Crystal	Symmetry	Case	Functional	Remark	Result	observed
zinc-blende ZnSe	F-43m	-	vdW-DF2	-	calculated smallest direct gap 0.820 eV	band gap 2.58 eV (298 K)
HgBe3S2Se2	Pmm2	+2% biaxial strain in the (010) plane, other dimensions held	r2SCAN+SOC	doubtful	hole mass (harmonic mean over directions) 0.691 m_e	-
In6P5As	P3m1, no. 156	-	DFT-PBE	doubtful: the gap is so narrow that the bands may be inverted	hole mass (harmonic mean over directions) 0.083 m_e	-
Ga5Al3N8	P1, no. 1	-	PET-MAD-S 1.6 (machine-learned potential)	-	volume 11.0 Å³/atom	-
CeLi2P2	P4/nmm	-	MACE-MPA-0 (machine-learned potential)	-	volume 17.1 Å³/atom	-
silicon dioxide	Ima2, no. 46	-0.8% equibiaxial strain in (001)	non-SCC DFTB (tight binding)	-	energy relative to the unstrained cell 0.902 meV/atom; mean in-plane stress, positive in tension -1.074 GPa	-
Sc3In2N5	C2/m, no. 12	-	DFT (LDA)	-	calculated band gap 1.10 eV	-
AgInAsCl	I212121	-	HSE06@PBE	-	calculated smallest direct gap 1.219 eV	-
Pb6C5Ge	P3m1, no. 156	-	rev-vdW-DF2	-	volume 21.0 Å³/atom	-
GeSi3	R3m, no. 160	+1% equibiaxial strain in (0001)	DFT (LDA)	without LO-TO splitting	highest zone-center phonon 492 cm-1	Si0.75Ge0.25 (diamond-type random alloy, Fd-3m): highest zone-centre phonon 502 cm⁻¹ (film, 300 K, Raman scattering)
Ta2NbSi6	C222, no. 21	+2% biaxial strain in (001), no Poisson relaxation	DFT-r2SCAN	-	calculated band gap 0.00 eV	-
TaNbO5	P1, no. 1	P1 ordered phase, 33% dissimilar pairs	DFT-PBEsol	doubtful: the cell may not be fully relaxed	density 6.095 g/cm³; mean distance to the nearest neighbour 1.925 Å; lattice constant a 5.443 Å; lattice constant b 6.790 Å; lattice constant c 8.589 Å	-
MnNi	Amm2	+3% uniaxial strain along [010], other dimensions held	optB88-vdW	-	largest spin moment on one atom 2.560 μB; energy relative to the unstrained cell 4.644 meV/atom; uniaxial stress, positive in tension 3.468 GPa	-
BaSrRu2O6	Fm-3m	-0.5% biaxial strain in the (111) plane	DFT (LDA)	-	density of states within about 0.2 eV of the Fermi level 0.802 states/eV per atom; spin polarisation near the Fermi level 7.44 %; largest spin moment on one atom 0.657 μB	-
thallous bromide	-	free-standing 2D crystal	DFT-PBE	-	lowest optical phonon at the zone centre (negative if imaginary) 22.68 cm⁻¹	-
brannerite-type zinc metavanadate	C2/m, no. 12	-	DFT-PBEsol	-	density 4.477 g/cm³; mean distance to the nearest neighbour 1.743 Å; lattice constant a 9.234 Å; lattice constant b 3.489 Å; lattice constant c 6.544 Å; β of the conventional cell 112.1 °	a = 9.245, b = 3.528, c = 6.573 Å (powder XRD, on the paper's own axes); ZnV2O6 (C2): density 4.38 g/cm³ (single crystal, X-ray density)